La2Zr2O7 pyrochlore; MACE-MPA-0 (machine-learned potential); formation enthalpy -3.64 eV/atom [measured: formation enthalpy = -4102 kJ/mol (powder, 298 K, high-temperature oxide melt drop solution calorimetry)]
HgAl4As4Se (R3m, rhombohedral); optB88-vdW (remark: doubtful: it includes the strain energy of another functional's geometry); formation enthalpy -0.49 eV/atom
ZrNiGe (P-62m, hexagonal); GGA-PBEsol; formation enthalpy -0.81 eV/atom
Pt2CdGa (P4/mmm); PET-OMAD-S (machine-learned potential); formation enthalpy -0.49 eV/atom
Ta2Nb2AsP3 (Cm, monoclinic); HSE06; formation enthalpy -1.06 eV/atom
Zn4TaNbN6 (C2, monoclinic); HSE06; formation enthalpy -0.53 eV/atom
LaPtO4 (P-1, triclinic); r²SCAN; formation enthalpy -1.66 eV/atom
Na3La2AcTe6 (C2/m, monoclinic); GGA-PBEsol; formation enthalpy -1.36 eV/atom
Ta2VCo2Mo (C2/m); optB88-vdW (remark: doubtful: it includes the strain energy of another functional's geometry); formation enthalpy -0.15 eV/atom
FrRbKH3 (C2/m, monoclinic); PET-MAD-S 1.6 (machine-learned potential); formation enthalpy -0.19 eV/atom
PbTe3 (P4/mmm, tetragonal); SCAN; formation enthalpy -0.16 eV/atom
MgSrF2 (R-3m, rhombohedral); HSE06; formation enthalpy -2.31 eV/atom